At the r²SCAN level, the (001) surface of PrFe2GeC in Cmcm shows a γ_surf of 1.8 J m-2.

At the HSE level, Ra4 S8 Si1 Sn1 in Pmc21, no. 26 shows a calculated VBM–CBM gap of 3.4 eV.

According to r²SCAN, S1 Sc1 Se1 in P-1, no. 2 (anion: S) has a hydrolysis reaction energy ΔE for H2S generation of -0.69 eV per H₂O.

According to r²SCAN, ZrTaRu2 in P4/mmm has a density of 11.91 g/cm3, a decomposition energy (negative if stable) of 45 meV atom⁻¹, an atomisation energy per atom of 7.09 eV/atom and a DOS at the Fermi level of 0.64 per eV per atom.

According to GW (G0W0 from r²SCAN), rhombohedral perovskite PrAlO3 (start: r²SCAN) (remark: 4f levels left out) has a calculated VBM–CBM gap of 6.4 eV.

According to HSEsol, Ag5SiO4 in Pnnm has a calculated VBM–CBM gap of 1.6 eV.

According to r²SCAN, As2 Mn2 Sr1 in I4/mmm, no. 139 has a maximum local magnetic moment of 3.88 Bohr magnetons, a net magnetization of 0.00 T and an energy gain of the FM state over the most stable alternative spin configuration of -445 meV per magnetic atom. In experiments on As2 Mn2 Sr1 (trigonal CaAl2Si2-type, P-3m1), the ordered moment is 3.6 μB (for Mn, neutron diffraction).

At the HSE06+D3 level, In1 Rb1 Te1 in Cmcm, no. 63 shows a calculated VBM–CBM gap of 0.3 eV.

According to GGA-PBEsol, UOs2Si2 in I4/mmm has a density of 13.91 g/cm3, a decomposition energy (negative if stable) of 54 meV atom⁻¹ and a DOS at the Fermi level of 0.85 per eV per atom.

According to r²SCAN+rVV10, Co2 Mn1 Se4 in C2/m, no. 12 has an average volume per atom of 18 A^3/atom.

According to an optimally tuned hybrid (PBE-based, with a spin-orbit correction), K2 O3 Zn2 in P21/c, no. 14 has a calculated difference between the minimum direct gap and the fundamental gap with the optimally tuned hybrid functional of 0.00 eV.

According to RPBE, the (011) surface of Er7Ni2Te2 in Imm2 has an E_ads(N) from RPBE of -2.06 eV.

According to r²SCAN+rVV10, the Cs1 Pt2 Te3(0001) surface in R-3m, no. 166 has a valence band maximum below the vacuum level of 3.4 eV.

At the r²SCAN level, Nb1 P1 in P-6m2, no. 187 shows an average volume per atom of 16 A^3/atom.

At the r²SCAN level, Ga2 Ni1 Sm1 in Cmmm, no. 65 shows a heat of formation of -0.7 eV/atom.

According to r²SCAN, the (120) surface of V5Si4 in Pnma has a γ_surf of 2.1 J m-2.

At the r²SCAN+rVV10 level, Hf1 N4 Sc5 in C2/m, no. 12 shows a density of 5.49 g/cm3, a decomposition energy (negative if stable) of 54 meV atom⁻¹, an atomisation energy per atom of 6.46 eV/atom and a DOS at the Fermi level of 0.33 per eV per atom.

At the r²SCAN level, Al1 C2 Nb3 in P63/mmc, no. 194 shows a K0 of 213 GPa.

According to r²SCANh, ZnInAsTe in R3m has a magnetization M of 0.0 Bohr magnetons per atom.

According to r²SCAN+rVV10, La2Sc2Ge2O in I4/mmm has a magnetization M of 0.2 Bohr magnetons per atom.

According to r²SCAN, Th2Zn17-type Y2Co17 has a density of 8.21 g/cm3, a decomposition energy (negative if stable) of 0 meV atom⁻¹, an atomisation energy per atom of 4.73 eV/atom and a DOS at the Fermi level of 0.89 per eV per atom. In the lab, Y2Co17 (phase not stated) shows a density of 8.03 g/cm³.

At the a fit to the RPA's screening (on r²SCAN's bands) level, Be2GeSiP4 in I-4 shows a range-separation parameter μ of 1.27 Å⁻¹.

According to HSE, Nb1 O7 Tb3 in Cmcm, no. 63 (remark: 4f levels left out) has a calculated Eg^dir of 4.34 eV.

According to r²SCAN+rVV10, Si2 Te1 in I-42m, no. 121 has an average volume per atom of 26 A^3/atom.